Computed values

DFT-PBEsol gives Mo5W4Al (P4/mmm) a calculated bandgap energy of 0.00 eV. PET-MAD-S 1.6 (machine-learned potential) predicts that PtAgCuAl (Pmmm) (+1.6% biaxial strain in the (001) plane) has a V/N of 14.6 Å³/atom. DFT (LDA) gives PtNi4 (I4/mmm) a net spin moment of 0.52 Bohr magnetons per atom. Experimentally, Cu (fcc, Fm-3m) has a bulk modulus of 139 GPa (synchrotron powder XRD under pressure). BEEF-vdW predicts that hcp copper has an incompressibility of 120 GPa.